formula  space group  case  theory  remark  result  measured
SnSiO4  Cmmm  -3% biaxial strain in the (001) plane  DD-r2SCANH  -  theoretical band gap 6.0 eV  -
zinc-blende SiGe  F-43m  -  LAK  -  volume 22 Å³/atom  -
Cd1 O4 Sc2  R3m  -  MACE-MPA-0 (machine-learned potential)  -  shear modulus (Hill average) 37.56 GPa; Young's modulus (Hill average) 103.1 GPa; elastic constant C11 203.6 GPa; elastic constant C12 126.0 GPa; elastic constant C13 86.19 GPa; elastic constant C33 205.9 GPa  -
HfNi5  Cmmm  -  RPA@r2SCAN  -  formation energy -0.3 eV/atom  -
3R-WS2  -  -  PET-OMAD-S+D3(BJ) (machine-learned potential)  without LO-TO splitting  highest zone-center phonon frequency 432 cm-1  WS2 (P63/mmc): highest zone-centre phonon = 438 cm⁻¹ (at 300 K, by infrared reflectance, on a pressed pellet)
Cd1 O5 Si1 Sn1  C2/c  at a pressure of 8 GPa  MACE-MPA-0 (machine-learned potential)  without LO-TO splitting  highest zone-center phonon frequency 948 cm-1  -
In1 La1 N5 Sc3  Imm2  lattice parameters set to YSc3InN5 values  DD-r2SCANH+SOC  -  theoretical band gap 1.1 eV  -
N4 Sc2 Ti3  P-3m1  -  optB88-vdW  -  volume 11 Å³/atom  -